DFT results

GeS₂ (germanium disulfide) (#43), uniaxial strain ε = -0.8% along [010] | DFT (r2SCAN) | atomic volume: 28 Å3/atom [experiment: unstrained GeS2 (Fdd2): volume 24.82 Å³/atom (diffraction)]
VAg₃Te₄ (#215), (110) in-plane biaxial strain of +1% | HISS | calculated Eg (direct): 1.560 eV | strain-induced change in total energy: 0.613 meV/atom | average in-plane normal stress (+ tensile, − compressive): 0.279 GPa
Cu₆Tl₂Se₃S (#8) | DFT (PBEsol) | ΔHf: -0.2 eV/atom
Zn₃Mg₃S₂Te₂Se₂ (#8) | DFT (r2SCAN) (remark: doubtful) | orientationally averaged effective hole mass (harmonic average): 0.426 m₀
Cu₂GeS₂Se (#44) | DFT (PBEsol) | minimum optical phonon frequency ω_min at the Γ point (imaginary modes negative): 67.54 cm-1
CdP₂ (cadmium diphosphide) (#98) | DFT (LDA) | calculated E_gap: 0.5 eV [experiment: CdP2 (phase not stated): band gap 2.02 eV]
SeS2 (C2), +1% uniaxial strain along [010] | BEEF-vdW (remark: doubtful: it relaxed to a cell whose proportions differ from the given one's by over 8%) | strain-induced change in total energy: 0.007 meV/atom | applied uniaxial stress (σ > 0 for tension): 0.040 GPa
Cd₄ZnSSe₄ (#44), strained +1.5% in shear between [100] and [010] | hybrid DFT (HSE06) | minimum optical phonon frequency ω_min at the Γ point (imaginary modes negative): 37.01 cm-1
Cu₄PtLa (#216) | hybrid DFT (HSE06) | calculated E_gap: 0.0 eV
anatase-type tin dioxide | DFT (PBEsol) | direction-averaged lattice contribution to the thermal conductivity at 300 K: 19.41 W m⁻¹ K⁻¹ | 300 K lattice thermal conductivity (LTC) transverse to the c axis: 22.01 W m⁻¹ K⁻¹ | κL,c(300 K): 14.19 W m⁻¹ K⁻¹ | orientation-averaged phonon thermal conductivity at 300 K for isotopically pure material: 19.86 W m⁻¹ K⁻¹ [experiment: SnO2 (P42/mnm): thermal conductivity 0.311 W/(cm K) (ceramic, 315 K, 98 wt% SnO2, bulk density 6.5 g/cm3), thermal conductivity 98 W/(m K) (along c, 300 K); SnO2 (rutile, P42/mnm): thermal conductivity 55 W/(m K) (in the basal plane)]
SrNb2O6 (C2/m) | DFT (PBEsol) | ΔHf: -3.0 eV/atom
Al₃P₂As (#31) | GFN1-xTB (tight binding) | ΘD (elastic): 420.2 K
AlBN2 (Pm), at 10 GPa | r2SCAN+rVV10 | calculated Eg (direct): 3.612 eV
SbS₂ (#12) | rVV10 | atomic volume: 24 Å3/atom
L12 TiNi3 (Pm-3m) | BEEF-vdW | B0: 183 GPa
MoInO₄F (#12), P = 1.5 GPa | vdW-DF3-opt2 | atomic volume: 15 Å3/atom